{"compound": "Ca2IrSn2", "space_group": "#12", "system": "neutral vacancy on the calcium sublattice, Ca-rich", "method": "r2SCAN", "formation energy E_f [eV]": 2.97}
{"compound": "CaAl2O4 (calcium monoaluminate)", "space_group": "#63", "method": "HSE06", "computed E_g [eV]": 6.27}
{"compound": "hexagonal zinc telluride", "space_group": "#186", "method": "HSE06", "computed minimum direct energy gap [eV]": 2.26, "computed electronic band gap E_g with SOC included [eV]": 1.95, "experiment": "ZnTe (P63mc): band gap = 2.3 eV (nanostructure, micro-photoluminescence of single nanowires at room temperature)"}
{"compound": "CdZnSn2Sb4", "space_group": "#82", "system": "interstitial aluminum", "method": "a hydrogen-like model (on r2SCAN+rVV10's band mass)", "remark": "a hydrogen-like estimate", "donor level below the CBM [eV]": 0.00, "deepest defect energy level (above the VBM or below the CBM, whichever is closer) [eV]": 0.00}
{"compound": "Ti6AlSb(221) surface", "space_group": "#200", "method": "r2SCAN", "E_vac − E_F [eV]": 3.73}
{"compound": "MnIr5", "space_group": "C2/m", "method": "r2SCAN", "E_f [eV/atom]": -0.15}
{"compound": "Fe3Co4", "space_group": "#139", "method": "r2SCAN", "transport spin polarisation P_t (negative for minority spin) [%]": 80, "smallest unscreened plasma frequency for any polarisation direction [eV]": 6.68, "intraband plasma frequency maximised over crystal directions [eV]": 6.86, "ρλ [10⁻¹⁶ Ω m²]": 9.8, "(ρλ)_min (best transport axis) [10⁻¹⁶ Ω m²]": 8.8, "product of bulk resistivity and mean free path along the least favourable axis [10⁻¹⁶ Ω m²]": 12.6}
{"compound": "Rb6SBr4", "space_group": "#167", "method": "HSE06", "computed minimum direct energy gap [eV]": 2.69}
{"compound": "Sr7CuRu8F48", "space_group": "#1", "method": "r2SCAN", "E_f [eV/atom]": -2.74}
{"compound": "Th2CI3", "space_group": "Pbcn", "method": "r2SCAN+D4", "G [GPa]": 15, "Young's modulus of elasticity [GPa]": 37}
{"compound": "Gd2MgIr2", "space_group": "#71", "method": "r2SCAN", "remark": "the magnetic order is undecided", "magnetic moment [μB/atom]": 0.00}
{"compound": "PtTl(10-13) surface", "space_group": "#191", "method": "r2SCAN", "surface energy γ [J/m^2]": 0.70}
{"compound": "La6UO12", "space_group": "#148", "method": "r2SCAN", "mass density [g/cm3]": 6.62, "decomposition energy (negative if stable) [meV/atom]": -54, "E_coh [eV/atom]": 7.06}
{"compound": "Ba2Ca(BO3)2", "space_group": "C2/m", "method": "r2SCAN", "magnetic moment [μB/atom]": 0.00}
{"compound": "Cu2InBS4", "space_group": "#82", "method": "HSE06", "computed minimum direct energy gap [eV]": 2.45}
{"compound": "HfTi15S32", "space_group": "#166", "method": "r2SCANh", "mass density [g/cm3]": 3.34, "decomposition energy (negative if stable) [meV/atom]": 22}